{"compound": "Ba2La2Cu2S4TeSe", "space_group": "Amm2", "method": "PBEsol", "remark": "doubtful: the cell and its end members may not have kept one structure", "BaLaCuS2Se–BaLaCuS2Te mixing energy (Cmcm endmembers as reference) [meV/atom]": 5.369}
{"compound": "Nb3W3Mo3MnFe2", "space_group": "Imm2", "method": "PBEsol", "atomic volume [Å³ per atom]": 14.7}
{"compound": "SnSSe", "space_group": "I212121", "method": "PBEsol", "bulk modulus B_0 [GPa]": 13}
{"compound": "BaSrO4", "space_group": "Pmmn", "system": "2 + 2 superlattice", "method": "mBEEF", "conduction-band effective mass [mₑ]": 0.75}
{"compound": "scandium gallium oxide (Sc3GaO6)", "space_group": "Cmc21", "system": "at 12 GPa", "method": "r2SCAN", "remark": "without LO-TO splitting", "highest phonon wavenumber at q = 0 (without LO–TO splitting) [1/cm]": 755}
{"compound": "In3GaTe2SeS", "space_group": "Cm", "method": "r2SCAN+D3(BJ)", "a-axis lattice constant [Å]": 17.90, "b [Å]": 4.061, "cell parameter along the c axis [Å]": 7.022, "crystal density [g/cm3]": 5.158, "average distance from each atom to its closest neighbor [Å]": 2.596, "lattice parameter β (conventional cell) [deg]": 100.1}
{"compound": "TiGeAs", "space_group": "P4/nmm", "method": "MACE-MPA-0 (machine-learned potential)", "ΔE_f [eV/atom]": -0.56}
{"compound": "wurtzite CdSe", "space_group": "P63mc", "experiment": "thermal conductivity = 6.2 W/(m K) (wurtzite, single crystal), thermal conductivity = 6.2 W/(m K) (hexagonal, point group 6mm, single crystal, in the basal plane, 293 K), thermal conductivity = 6.9 W/(m K) (hexagonal, point group 6mm, single crystal, along c, 293 K)", "method": "PBEsol", "average κ_L at 300 K [W/(m·K)]": 7.631, "phonon thermal conductivity κ_ph in the plane normal to c at 300 K [W/(m·K)]": 7.316, "c-axis phonon thermal conductivity κ_ph at T = 300 K [W/(m·K)]": 8.261, "direction-averaged lattice contribution to the thermal conductivity at 300 K with every element isotopically pure [W/(m·K)]": 7.835}
{"compound": "intermetallic Nb6VPt", "space_group": "Pm-3", "method": "SG4", "theoretical VBM–CBM gap [eV]": 0.00}
{"compound": "Mg4SSe2Te", "space_group": "C2/m", "method": "PBEsol", "softest optical mode frequency at q = 0 (negative if unstable) [1/cm]": 82.16}
{"compound": "intermetallic PtAu", "space_group": "Pmmn", "method": "HISS", "remark": "doubtful: it includes the strain energy of another functional's geometry", "total energy with respect to the CuPt structure type [meV/atom]": 39.35}
{"compound": "rubidium sodium sulfide (RbNaS)", "space_group": "P4/nmm", "experiment": "volume = 27.78 Å³/atom (diffraction)", "method": "r2SCAN", "atomic volume [Å³ per atom]": 27.7}
{"compound": "scandium gallium aluminum nitride (ScGaAl2N4)", "space_group": "Cmmm", "method": "mBEEF", "remark": "doubtful", "hole eff. mass (directional harmonic avg.) [mₑ]": 0.605}
{"compound": "intermetallic NiAu3", "space_group": "P4/mmm", "method": "PBEsol+DMFT", "highest long-lived on-site d-electron moment in the paramagnetic (PM) phase [μB]": 0.348, "maximum instantaneous local moment of a d shell [μB]": 0.999, "mass enhancement factor": 1.914}
{"compound": "intermetallic HfZr2Al", "space_group": "I4/mmm", "method": "optB88-vdW", "atomic volume [Å³ per atom]": 21.1}
{"compound": "silver barium bromide (AgBa2Br5)", "space_group": "C2/c", "method": "r2SCAN", "softest optical mode frequency at q = 0 (negative if unstable) [1/cm]": 29.50, "orientationally averaged electronic relative permittivity ε_r,∞": 3.586, "directionally averaged long-wavelength refractive index": 1.894}
{"compound": "tetragonal yttrium niobate", "method": "HSE06+BSE", "ground-state direct-exciton binding energy [eV]": 0.949, "energy of the lowest optically active exciton [eV]": 5.014, "refractive index at λ = 589 nm from the Bethe–Salpeter equation": 2.191}
{"compound": "intermetallic RhPdZnAl", "space_group": "P4mm", "system": "uniaxial [110] strain of +3%", "method": "r2SCAN", "density of electronic states g(E) within roughly 0.2 eV on either side of the Fermi level [states/eV per atom]": 0.273, "average Fermi velocity [10⁵ m/s]": 6.570, "strain energy per atom [meV/atom]": 8.670, "uniaxial tensile stress (negative in compression) [GPa]": 6.705}
{"compound": "In3GaAs3Sb", "space_group": "Pm", "system": "on the lattice of In3GaP3Sb", "method": "HSE06", "theoretical lowest direct bandgap [eV]": 0.188}
{"compound": "zinc tin phosphide", "space_group": "P-4m2", "experiment": "ZnSnP2 (I-42d): formation enthalpy = -86.6 kJ/mol", "method": "r2SCAN", "ΔE_f [eV/atom]": -0.27}
{"compound": "CaMg2NP", "space_group": "P4/mmm", "method": "r2SCAN+D3(BJ)", "atomic volume [Å³ per atom]": 16.3}
{"compound": "double half-Heusler Ti2Ni2InSb", "method": "PBEsol", "remark": "doubtful", "conduction-band effective mass [mₑ]": 0.70}
{"compound": "bismuth indium selenide (BiIn3Se6)", "space_group": "Pm", "method": "HSE06+D3(BJ)", "remark": "doubtful", "hole eff. mass (directional harmonic avg.) [mₑ]": 0.433}
{"compound": "hafnium zirconium titanium nitride (Hf2ZrTiN4)", "space_group": "P4mm", "method": "HSE06", "density of electronic states g(E) within roughly 0.2 eV on either side of the Fermi level [states/eV per atom]": 0.313}
{"compound": "gadolinium copper oxide (GdCuO2)", "space_group": "P63/mmc", "system": "(0001)-plane biaxial strain: -3%", "method": "HSE06", "atomic volume [Å³ per atom]": 15.5}
{"compound": "hexagonal InFeO3", "method": "PBEsol", "remark": "not the ground state; doubtful", "softest optical mode frequency at q = 0 (negative if unstable) [1/cm]": 82.05}
{"compound": "gallium arsenide", "space_group": "P42/mnm", "system": "(001)-plane biaxial strain: +1.2%", "method": "SCAN+rVV10", "strain energy per atom [meV/atom]": 2.698, "mean in-plane stress σ_∥ (positive = tensile) [GPa]": 1.494}
{"compound": "RbVOBr2Cl2", "space_group": "C2", "method": "B1WC", "theoretical VBM–CBM gap [eV]": 2.01}
{"compound": "Si6GeCSn4", "space_group": "C2", "method": "optB88-vdW", "density of electronic states g(E) within roughly 0.4 eV on either side of the Fermi level [states/eV per atom]": 0.136}
{"compound": "Tl4SbBi3", "space_group": "P-43m", "method": "HSE12s", "softest optical mode frequency at q = 0 (negative if unstable) [1/cm]": 11.74}
{"compound": "magnesium vanadium telluride (MgV2Te4)", "space_group": "C2/m", "method": "MACE-MPA-0 (machine-learned potential)", "atomic volume [Å³ per atom]": 25.7}
{"compound": "white tin (tin)", "system": "uniaxial [100] strain of +0.5%", "experiment": "unstrained Sn (beta-Sn, body-centred tetragonal, I41/amd): highest zone-centre phonon = 125.1 cm⁻¹ (300 K, Raman scattering)", "method": "PBEsol", "remark": "without LO-TO splitting", "highest phonon wavenumber at q = 0 (without LO–TO splitting) [1/cm]": 134}